PBE+U gives TbFe2SnO6 (Amm2) (remark: 4f levels left out) a calculated band gap on the k-point mesh, which may exceed the true gap (0 if below 0.1 eV) of 0.00 eV.
GGA-PBE gives As1 Ba2 Bi1 Cd2 F2 (P4mm) (+1% (001) biaxial strain) a V/N of 26.0 Å³ per atom.
PBE0 predicts that As1 Ca1 O6 V1 (Cm) has a calculated bandgap energy of 4.68 eV.
Experimentally, SnO2 (P42/mnm) has a volume of 11.92 Å³/atom (diffraction). GGA-PBEsol predicts that stannic oxide (SnO₂) (C2) has a V/N of 26.9 Å³ per atom.